Computed values

At the LDA level, Zr$_{2}$FeN (P6$_{3}$/mmc) shows a volume of 13.9 Å³ per atom. At the LDA level, ZrNi$_{2}$Ge (P6$_{3}$/mmc) ((0001) in-plane biaxial strain of +1.6%) shows a density of states within about 0.2 eV of the Fermi level of 0.674 states/eV per atom. According to SevenNet-0 (machine-learned potential), Al2B6N5P3 (P3m1) (+1% uniaxial strain along [1-100]) has a volume of 9.2 Å³ per atom. At the MACE-MPA-0 (machine-learned potential) level, As$_{2}$Ge$_{3}$S$_{3}$Te$_{3}$ (R3m) (remark: doubtful: it includes the strain energy of another functional's geometry) shows a formation energy of -0.05 eV per atom. At the PBEsol level, Y$_{3}$Zn$_{2}$Ga (P$\bar{3}$m1) (+2.4% equibiaxial strain in (0001), other strain components zero) shows a calculated band gap of 0.00 eV. When MgNi2Sb (Fm-3m) is measured, the volume is 13.84 Å³/atom (diffraction). According to PBEsol, L21 MgNi$_{2}$Sb has a volume of 14.2 Å³ per atom. According to MACE-MPA-0 (machine-learned potential), CsLaTe$_{2}$ (P6$_{3}$/mmc) (remark: without LO-TO splitting) has a highest zone-center phonon of 144 cm⁻¹. At the GFN1-xTB (tight binding) level, GaB$_{5}$P$_{6}$ (P3m1) ((10$\bar{1}$0) in-plane biaxial strain of -3%) shows an energy relative to the unstrained cell of 26.36 meV/atom and a mean in-plane stress, positive in tension of -11.04 GPa. At the LDA (VWN) level, TiMoN$_{2}$ (R$\bar{3}$m) shows a density of states within about 0.2 eV of the Fermi level of 0.558 states/eV per atom and a mean Fermi velocity of 5.251 10⁵ m/s. According to PET-OMat-S (machine-learned potential), Fe$_{2}$Co$_{2}$Pt$_{5}$Au$_{3}$ (Cm) has a lowest optical phonon at the zone centre (negative if imaginary) of 35.67 cm⁻¹. At the r2SCAN level, ZrRuCoAl (F$\bar{4}$3m) shows a bulk modulus of 193 GPa. At the sX-LDA level, C$_{10}$H$_{10}$Br$_{2}$N$_{2}$Pd (C2/m) shows a calculated band gap of 3.18 eV. At the r2SCAN level, Mg$_{2}$VO$_{3}$ (P$\bar{3}$m1) (remark: doubtful: a missing or small moment may come from starting with too little spin, or none) shows a formation energy of -2.60 eV per atom. According to HSE06, BaCa3Te4 (Cmmm) has a calculated smallest direct gap of 2.276 eV, a shear modulus (Hill average) of 22.47 GPa, a Young's modulus (Hill average) of 55.96 GPa, a Poisson's ratio (Hill average) of 0.245, a longitudinal speed of sound in a polycrystal of 3.839 km/s and a transverse speed of sound in a polycrystal of 2.230 km/s. At the r2SCAN+D3(BJ) level, C$_{16}$H$_{11}$ClO (P1) ((001) in-plane biaxial strain of -1%) (remark: doubtful) shows an electron effective mass of 5.83 electron masses. At the rVV10 level, NOCl (nitrosyl chloride) (Pnma) shows a volume of 17.8 Å³ per atom. According to GAM, Hf$_{6}$SiGe$_{5}$ (C2) has a volume of 17.5 Å³ per atom. At the PBEsol level, Rh$_{5}$Ge (C2/m) shows a density of 11.97 g/cm³, a mean distance to the nearest neighbour of 2.665 Å, a lattice constant a of 4.644 Å, a lattice constant b of 8.062 Å, a lattice constant c of 4.618 Å and a β of the conventional cell of 109.6 °. At the optPBE-vdW level, SnGe$_{3}$ (R3m) (pressure: 1.5 GPa) shows a calculated band gap of 0.00 eV. At the SevenNet-0 (machine-learned potential) level, BeCu$_{2}$GeS$_{4}$ (Ama2) shows a bulk modulus of 74 GPa. At the PET-MAD-S 1.6 (machine-learned potential) level, SrCaIrAuIn$_{4}$ (P1) ((001) in-plane biaxial strain of -1%) shows a volume of 23.7 Å³ per atom. According to PBEsol, AgSnTlS$_{3}$ (Cmcm) ((001) in-plane biaxial strain of -1.6%) has a median energy of the optical transitions of 2.545 eV, an energy relative to the unstrained cell of 2.090 meV/atom and a mean in-plane stress, positive in tension of -0.811 GPa. At the r2SCAN level, B7Bi3As2Sb2 (R3m) shows a hole mass (harmonic mean over directions) of 0.176 m_e. At the HSE06 level, Zr3Au3Zn3Al2Ga (P-1) shows a volume of 17.4 Å³ per atom.